Calculated properties

* V2SnGeH2 (Pmm2): PBEsol atomic volume 11.4 Å^3/atom
* defect chalcopyrite CdGa2Te4, +0.75% [001] uniaxial strain: PBEsol atomic volume 31.3 Å^3/atom; vs measured: unstrained CdGa2Te4 (I-4): volume 31.32 Å³/atom (diffraction)
* S4TiZr (P-4m2), pressurized to 4 GPa: PET-OMat-S (machine-learned potential) atomic volume 18.8 Å^3/atom
* HfNbSe4 (P2/m), pressurized to 4 GPa: PBE+D3(BJ) atomic volume 20.6 Å^3/atom
* Li2NbO6Ta (R-3), pressurized to 9 GPa: CHGNet 0.3.0 (machine-learned potential) atomic volume 10.4 Å^3/atom
* Ge4Si3Sn3 (Cm): revTPSS atomic volume 25.5 Å^3/atom
* LiCl (Pm-3m): optB86b-vdW atomic volume 17.1 Å^3/atom; vs measured: LiCl (Fm-3m): volume 17.00 Å³/atom (diffraction)
* GeSi4Sn3 (R3m), under biaxial strain of -1.6% in the (0001) plane: GFN1-xTB (tight binding) atomic volume 25.5 Å^3/atom
* HfNbWC3 (P3m1): PBEsol atomic volume 11.1 Å^3/atom
* MnSb2W (P-3m1), pressurized to 3 GPa: MACE-MPA-0 (machine-learned potential) atomic volume 19.6 Å^3/atom
* AsTa (I4_1md): BLYP atomic volume 18.6 Å^3/atom
* Co3Y (R-3m), under biaxial strain of -1.6% in the (0001) plane: PET-OMat-S (machine-learned potential) atomic volume 14.1 Å^3/atom; vs measured: unstrained Co3Y (R-3m): volume 14.79 Å³/atom (diffraction)
* HgSe2Te2Zn3 (Pmm2): Stillinger-Weber (force field) atomic volume 26.8 Å^3/atom
* As2Co2La (I4/mmm): SevenNet-0 (machine-learned potential) atomic volume 17.4 Å^3/atom; vs measured: volume 17.21 Å³/atom (298 K, diffraction)
* Cu2HfSi4Zr (P4mm), under biaxial strain of -2% in the (001) plane: PBE atomic volume 15.2 Å^3/atom
* Cd2PbTe3 (Imm2): SevenNet-l3i5 (machine-learned potential) atomic volume 40.2 Å^3/atom
* Ba2CeO6Zr (P4/mmm), +2.4% [110] uniaxial strain: PBEsol atomic volume 16.2 Å^3/atom
* HfPtS4 (P3m1): r²SCAN+rVV10 atomic volume 21.0 Å^3/atom
* MnNiZn2 (P4/mmm): LDA atomic volume 11.5 Å^3/atom
* CdO (Fm-3m), pressurized to 8 GPa: PET-MAD-S 1.6 (machine-learned potential) atomic volume 12.4 Å^3/atom; vs measured: CdO (Fm-3m) at ambient pressure: volume 12.94 Å³/atom (diffraction)
* cubic CaF2: PBE atomic volume 14.0 Å^3/atom; vs measured: volume 13.59 Å³/atom (diffraction)
* BiPtY (F-43m): PBEsol atomic volume 24.4 Å^3/atom
* Ge2SbAlTe5 (P3m1), -2% biaxial strain in the (0001) plane: rev-vdW-DF2 atomic volume 27.8 Å^3/atom
* RhCu2Al6 (C2/m): PET-OMat-S (machine-learned potential) atomic volume 16.6 Å^3/atom
* CoNi2Si6 (Immm): GFN1-xTB (tight binding) atomic volume 14.4 Å^3/atom
* Ru2S2SeSn (Pc), +2% [010] uniaxial strain: PBEsol atomic volume 17.6 Å^3/atom
* Ge, pressurized to 3 GPa: PBE atomic volume 22.8 Å^3/atom; vs measured: Ge (Fd-3m) at ambient pressure: volume 22.64 Å³/atom (298 K, diffraction)
* MgNi3O4 (Pm-3n): rigid-ion Morse (force field) atomic volume 11.0 Å^3/atom
* AuCoLi2Mg4 (R-3m), -1.2% [0001] uniaxial strain: MACE-MPA-0 (machine-learned potential) atomic volume 16.8 Å^3/atom
* AlInN3Sc (P3m1): r²SCAN atomic volume 10.8 Å^3/atom
* As4Ge3 (I-43d), under biaxial strain of +0.8% in the (001) plane: SevenNet-l3i5+D3(BJ) (machine-learned potential) atomic volume 21.8 Å^3/atom
* rock-salt SnSb (Fm-3m): PET-MAD-S 1.6 (machine-learned potential) atomic volume 28.7 Å^3/atom; vs measured: volume 28.79 Å³/atom (diffraction)